According to r²SCAN+U+rVV10, infinite-layer SrFeO2 (P4/mmm) has a maximum atomic magnetic moment μ_max of 3.37 μ_B, a μ0M of 0.00 T and an energy of the lowest non-ferromagnetic order relative to the ferromagnetic state of -132 meV per magnetic atom. Experimentally, it has an ordered moment of 3.6 μB (for Fe, at 10 K, by neutron diffraction, on a powder).

At the HSE06 level, TlSrO2Cl (No. 12) shows a computed Eg (direct) of 3.34 eV.

At the r²SCAN+rVV10 level, AlP (No. 164) shows a computed bandgap of 1.1 eV. As measured, AlP (F-43m) has a band gap of 2.49 eV.

According to r²SCAN, Sr2FeOsO6 (No. 87) has a computed Eg (direct) of 0.92 eV.

According to r²SCAN+rVV10, Tl2TeCl6 (No. 225) has a formation energy from the elements of -1.0 eV atom⁻¹.

At the HSE06 level, KLiMg2H6 (No. 162) shows a volume per atom of 14 Å³ per atom.

At the PBE level, BaMgPt (No. 62) shows a rigidity modulus of 17 GPa and an elastic modulus of 44 GPa.

According to G₀W₀@r²SCAN, Sr2Sn (No. 225) (start: r²SCAN) has a lowest direct r2SCAN+G0W0 bandgap of 1.18 eV and a difference between the direct and fundamental band gaps (G0W0 from r2SCAN) of 0.00 eV.

At the PBE level, Tl3Ag5Te4 (R3m) shows a formation energy from the elements of -0.1 eV atom⁻¹.

At the r²SCAN+rVV10 level, TiMn2Rh4Sb3 (Imm2) shows a volume per atom of 17 Å³ per atom.

According to r²SCAN, MgCr3HfN5 (P-1) has a formation energy from the elements of -1.2 eV atom⁻¹.

At the r²SCAN level, Ag(BF4)F (No. 82) shows a net magnetization of 0.0 μB/atom.

According to r²SCAN+rVV10, FeRhSi (No. 164) has a formation energy from the elements of -0.5 eV atom⁻¹.

At the HSE06 level, (P2I4)(NH3) (P1) shows a computed bandgap of 2.9 eV.

At the r²SCAN+U level, MgFe3O6 (R3) shows a ρ_calc of 4.78 g cm⁻³ and an energy relative to competing phases of 65 meV/atom.

According to r²SCAN, La2MgAg4In (No. 123) has a ρ_calc of 7.49 g cm⁻³, a cohesive energy Ec of 3.25 eV atom⁻¹ and a N(EF) of 0.69 per eV per atom.

According to r²SCAN+U, CoCrF6 (No. 2) has a net magnetization of 0.1 μB/atom.

According to r²SCAN+U, AgNiCl3 (R3c) has a computed bandgap of 2.2 eV.

According to r²SCAN, LaRh3CuP (P-6m2) has a formation energy from the elements of -0.8 eV atom⁻¹.

At the r²SCAN level, LiAgCuO2 (No. 12) shows a maximum atomic magnetic moment μ_max of 0.63 μ_B, a μ0M of 0.00 T and an energy of the lowest non-ferromagnetic order relative to the ferromagnetic state of -7.3 meV per magnetic atom.

According to a fit to the RPA's screening (on r²SCAN's bands), BiAl(BO3)2 (R-3) has a range-separation parameter of the model dielectric function of 1.42 Å⁻¹.

At the r²SCAN level, ScMgTl (No. 194) shows a ρ_calc of 6.80 g cm⁻³, an energy relative to competing phases of 18 meV/atom, a cohesive energy Ec of 2.88 eV atom⁻¹ and a N(EF) of 0.57 per eV per atom.

According to an optimally tuned hybrid (PBE-based, with a spin-orbit correction), Rb2PdAs2 (No. 63) has a computed difference between the minimum direct gap and the fundamental gap with the optimally tuned hybrid functional of 0.16 eV.

According to r²SCAN+U, CoMnF4 (Cm) has a ρ_calc of 4.23 g cm⁻³.

According to r²SCAN, BaCu2Te2 (No. 62) has a volume per atom of 26 Å³ per atom.

At the r²SCAN+rVV10 level, 1T-NiTe2 shows a ρ_calc of 7.68 g cm⁻³, a cohesive energy Ec of 3.55 eV atom⁻¹ and a N(EF) of 0.52 per eV per atom. Experiment gives NiTe2 (P-3m1) a density of 7.575 g/cm³ (hexagonal, 300 K).

At the r²SCAN level, YBeScO4 (No. 62) (gap: HSE06, wavelength: 589, thickness: 500) shows a computed EP at the smallest direct gap of 0.09 eV.

According to PBE, CeTcAl2 (No. 63) has a ρ_calc of 6.28 g cm⁻³, an energy relative to competing phases of -56 meV/atom, a cohesive energy Ec of 5.01 eV atom⁻¹ and a N(EF) of 0.52 per eV per atom.

According to r²SCAN+U, quasi-harmonic to first order, Li2MnCl4 (Fd-3m) has an αV/3 (300 K, r2SCAN+U) of 30.8 ×10⁻⁶ K⁻¹ and an average Grüneisen parameter at 300 K (r2SCAN+U) of 1.59.

According to r²SCAN+U, CuCr2O7 (C2) (element: Li) has an average Li binding energy at interstitial sites of 3.83 eV atom⁻¹, an average Li intercalation voltage of 3.83 V, a volumetric strain ΔV/V0 due to filling with Li of 0.1 %, a number of Li atoms inserted per formula unit of 1 and an energy of the Li-filled structure relative to competing phases of 48 meV/atom.

At the vdW-DF3-opt2 level, HoAu6 (No. 148) shows a formation energy from the elements of -0.4 eV atom⁻¹.

At the r²SCAN level, Na2SnF6 (No. 136) shows a ρ_calc of 3.61 g cm⁻³, an energy relative to competing phases of -61 meV/atom and a cohesive energy Ec of 4.13 eV atom⁻¹. Experimentally, Na2SnF6 (tetragonal) has a density of 3.64 g/cm³.